DFT results

Formula & Symmetry & Functional & Enthalpy of formation [eV/atom] & experiment \\
\hline
Pd3Zr & #221 & DFT-r2SCAN & -0.8 & Pd3Zr (P63/mmc): formation enthalpy = -338 kJ/mol \\
WPtSe4 & #156 & r2SCAN+rVV10 & -0.4 & - \\
ScTi2Mn & F-43m & DFT-r2SCAN & 0.0 & - \\
NiGe4 & #164 & DFT-r2SCAN & -0.1 & - \\
Ga2TaO5 & Pnnm & DFT-r2SCAN & -2.3 & - \\
TaTi2O6 & #12 & r2SCAN+U & -3.2 & - \\
Fe2Mo2SiAs & #26 & DFT-r2SCAN & -0.2 & - \\
InAs & #136 & r2SCAN+rVV10 & -0.3 & InAs (F-43m): formation enthalpy = -58.6 kJ/mol (298 K) \\
FeBSe3 & C2/m & r2SCAN+rVV10 & -0.2 & - \\
IrNiMoSi2 & #139 & DFT-r2SCAN & -0.4 & - \\
MoSi & #221 & DFT-r2SCAN & 0.0 & - \\
BeGe2P2 & C2 & r2SCAN+rVV10 & -0.2 & - \\
ScAs3S6 & P1 & r2SCAN+rVV10 & -0.6 & - \\
Mo3V2S10 & #63 & r2SCAN+rVV10 & -1.0 & - \\
TiSi2N4 & #194 & DFT-r2SCAN & -1.2 & - \\
Ta3BC2 & #47 & DFT-r2SCAN & -0.7 & - \\
TaAg2SbO6 & #148 & DFT-r2SCAN & -1.7 & - \\
Li6Mn9Rh7O32 & R-3m & r2SCAN+U & -1.7 & - \\
LaNbV2Se5 & P1 & r2SCAN+rVV10 & -1.3 & - \\
Rh2Nb2B3 & #8 & DFT-r2SCAN & -0.7 & - \\
PdTe2O5 & #113 & HSE06+D3 & -0.8 & - \\
Mn7Ni2Mg11Ge10O40 & #166 & r2SCAN+U & -2.3 & - \\
K4GeO3N2H4 & #14 & DFT-r2SCAN & -1.1 & - \\
LuY3Cu4Ge4 & P63mc & r2SCAN+rVV10 & -0.8 & - \\